First-principles data

At the PBEsol level, rock-salt BaTe in Fm-3m shows a volume of 42 Å³/atom. Experimentally, BaTe (Fm-3m) has a volume of 42.62 Å³/atom (diffraction). At the PBEsol level, MnBeGeSiAs₄ in I4̄, tetragonal shows a density of states within about 0.4 eV of the Fermi level of 0.221 states/eV per atom, a spin polarisation near the Fermi level of -12.47 %, a largest spin moment on one atom of 3.864 μB and an energy of mixing from Be2GeSiAs4 and Mn2GeSiAs4 in the I-4 structure of 20.69 meV/atom. At the HSE06 level, Cs3Rb3Zn2HgTe3 in Imm2 shows a computed band gap of 2.4 eV. According to HSE06, Y2AsN in P4/mmm (at 2.5 GPa) has a volume of 19 Å³/atom.